Calculated properties

Q: What does M06 give for La<sub>2</sub>WO<sub>6</sub> (C2/m)?
A: The calculated energy band gap is 3.91 eV.

Task: estimate the HSE result for C<sub>10</sub>H<sub>22</sub>MnN<sub>4</sub>O<sub>16</sub>P<sub>4</sub> (P-1).
Answer: calculated energy band gap 4.69 eV

Task: estimate the DFT-LDA result for SeOH<sub>2</sub> (Pca2<sub>1</sub>).
Answer: calculated energy band gap 1.85 eV

Q: What does HSE give for Ta5Mo3N8 (Amm2)?
A: The calculated energy band gap is 0.00 eV.

Task: estimate the r²SCAN result for Cd3Mg3S2Se4 (P3m1) (-2% uniaxial strain along [11-20]).
Answer: calculated energy band gap 1.70 eV

Q: What does HSE give for CoPtAs (F-43m) (in the unit cell of CoNiAs)?
A: The calculated energy band gap is 0.00 eV.

Task: estimate the r²SCAN result for CsCrS<sub>2</sub> (Immm) (ferromagnetic).
Answer: calculated energy band gap 0.00 eV

Task: estimate the PBEsol+D3(BJ) result for SeOCl<sub>2</sub> (P2<sub>1</sub>/m) (at a pressure of 1.5 GPa).
Answer: calculated energy band gap 2.55 eV

Task: estimate the HSE result for Rh<sub>2</sub>CoPtAl<sub>4</sub> (R-3m).
Answer: calculated energy band gap 0.00 eV

In the lab, unstrained SnO (P4/nmm) shows a band gap of 0.7 eV.
Task: estimate the rVV10 result for α-SnO (P4/nmm) (-2.4% uniaxial deformation along [110]).
Answer: calculated energy band gap 0.21 eV

Q: What does HSE give for Cd3MnS3Se (Amm2) (+2% biaxial strain in the (001) plane, other dimensions held)?
A: The calculated energy band gap is 1.84 eV.

Q: What does GFN1-xTB (tight binding) give for B<sub>8</sub>P<sub>6</sub>SbAs (Amm2)?
A: The calculated energy band gap is 1.66 eV.

Task: estimate the GW (G0W0@HSE06) result for Ca<sub>2</sub>Ga<sub>2</sub>O<sub>5</sub> (Ima2) (biaxial ε<sub>∥</sub> = +1%, (001) plane).
Answer: calculated energy band gap 4.62 eV

Task: estimate the r²SCAN-L result for La<sub>2</sub>TiZnAs<sub>2</sub>O<sub>2</sub> (P-4m2) (-0.75% uniaxial deformation along [100]).
Answer: calculated energy band gap 0.00 eV

In experiments on unstrained MoB2 (hexagonal, P6/mmm), the band gap is 0 eV (metallic, no gap).
Q: What does HSE give for AlB2-type MoB<sub>2</sub> (+3% (11-20) biaxial strain, out-of-plane dimension fixed)?
A: The calculated energy band gap is 0.00 eV.

Q: What does HSE give for IrCo (Pm-3m) (in the unit cell of IrAl)?
A: The calculated energy band gap is 0.00 eV.

Task: estimate the optB88-vdW result for Cr2S3Se (P3m1) (+0.5% biaxial strain in the (0001) plane) (remark: doubtful: the gap is so narrow that the bands may be crossed or inverted).
Answer: calculated energy band gap 0.10 eV

Task: estimate the HLE17 result for C<sub>4</sub>H<sub>5</sub>N<sub>3</sub>Se (P-1) (at a pressure of 3 GPa).
Answer: calculated energy band gap 3.46 eV

Q: What does HSE12s give for Fe<sub>3</sub>Pt<sub>2</sub>Ni (C2/m) (at a pressure of 3 GPa)?
A: The calculated energy band gap is 0.00 eV.

Task: estimate the DFT-LDA result for Tl<sub>2</sub>Ni<sub>3</sub>Se<sub>4</sub> (Fmmm) ([010]–[100] shear strain: +1.2%) (remark: doubtful: the gap is so narrow that the bands may be crossed or inverted).
Answer: calculated energy band gap 0.02 eV

Task: estimate the WC result for Sc<sub>4</sub>AuCu<sub>2</sub>Zn (R-3m).
Answer: calculated energy band gap 0.00 eV

Task: estimate the HSE result for Pd<sub>2</sub>CuAl (Fm-3m).
Answer: calculated energy band gap 0.00 eV

Task: estimate the B3PW91 result for MgCdGe<sub>2</sub>O<sub>4</sub> (Pmm2).
Answer: calculated energy band gap 1.48 eV

Q: What does HSE give for HfZrGe2O8 (Pm)?
A: The calculated energy band gap is 5.64 eV.

Task: estimate the HSE result for Sn<sub>3</sub>Pb<sub>3</sub>S<sub>2</sub>Te<sub>4</sub> (Pm).
Answer: calculated energy band gap 0.32 eV

Task: estimate the HSE result for In2ZrSe3 (P21/m) (+2.4% biaxial strain in the (010) plane).
Answer: calculated energy band gap 0.56 eV

Q: What does HSE give for Pb3CdTe4 (R-3m) (+2.4% biaxial strain in the (0001) plane, other dimensions held)?
A: The calculated energy band gap is 0.96 eV.

Task: estimate the PBEsol+DMFT result for Hf4FeCuP2 (Pm) (+1% uniaxial strain along [001]).
Answer: calculated energy band gap 0.00 eV

As measured, HfS2 (P-3m1) has a band gap of 2.06 eV (20 K, transmittance and thermoreflectance).
Task: estimate the HSE12 result for 1T-HfS<sub>2</sub> (P-3m1).
Answer: calculated energy band gap 2.24 eV

Q: What does GGA-PBEsol give for V<sub>3</sub>Rh<sub>2</sub> (C2/c)?
A: The calculated energy band gap is 0.00 eV.

Q: What does GGA-PBEsol give for Mn2FeAs (F-43m) (-0.5% uniaxial strain along [111])?
A: The calculated energy band gap is 0.00 eV.

In experiments on RhSn2 (C16, I4/mcm), the band gap is 0 eV (a metal, no gap).
Task: estimate the HSE result for RhSn<sub>2</sub> (Fm-3m).
Answer: calculated energy band gap 0.00 eV